Computed values

Formula & Symmetry & System & measured & Theory & Volume [Å³ per atom] \\
\hline
Mg2CdHg4S7 & R3m & +0.5% biaxial strain in the (0001) plane & - & PBEsol & 24.6 \\
ZrSn2S5Se & P3m1 & - & - & rVV10 & 24.0 \\
Nb6GePt & Pm-3 & - & - & r2SCAN & 17.2 \\
LiAlC & F-43m & - & - & PBEsol+D3(BJ) & 9.6 \\
tin ditelluride & P63/mmc & - & - & r²SCAN+rVV10 & 30.9 \\
InGa3N4 & R3m & - & - & HSE06 & 12.4 \\
CaTiB4 & P6/mmm & - & - & r²SCAN-L & 10.1 \\
Be2SnSiP4 & I-4 & +2% biaxial strain in the (001) plane & - & PBEsol & 18.4 \\
In2Ga2SSe3 & R3m & - & - & LDA & 25.0 \\
Hf3Ag2AuZn6 & Immm & - & - & PET-OMat-S (machine-learned potential) & 16.8 \\
LaMo2Sn2C & P4/mmm & - & - & PET-OMAD-S (machine-learned potential) & 19.0 \\
Zr2CdN & Cmcm & - & - & r2SCAN & 17.0 \\
InGaN2 & P2/m & - & - & r²SCAN0 & 10.8 \\
cubic perovskite BZO & - & - & volume = 14.73 Å³/atom (diffraction) & PET-MAD-S 1.6 (machine-learned potential) & 14.8 \\
Ti2Zr2N & P4/mmm & - & - & PET-MAD-S 1.6 (machine-learned potential) & 16.4 \\
RbNaPtF6 & P312 & - & - & HSE06 & 18.9 \\